HSE06@PBE gives 2H-silicon carbide (hexagonal wurtzite as starting point) a calculated bandgap energy of 3.20 eV. In the lab, SiC (P63mc) shows a band gap of 3.3 eV (2H, 298 K, indirect, approximate). DFT-HSE06 predicts that Mg2Ge2N3Cl3 [R3] (+3.6% biaxial strain in the (10-10) plane) has a calculated bandgap energy of 2.89 eV. HSE06@PBE predicts that ordered Cd$_{0.5}$Zn$_{0.5}$Se [R3m] (biaxially strained by +3% in the (0001) plane) has a calculated bandgap energy of 1.46 eV. Experiment gives unstrained Cd0.5Zn0.5Se (alloy, F-43m) a band gap of 2.1 eV (experimental value quoted from Adachi's 2009 compilation). DFT-r2SCAN gives Zr3Ga2 [P4/mbm] (+1.5% shear strain between [100] and [001]) a calculated bandgap energy of 0.00 eV.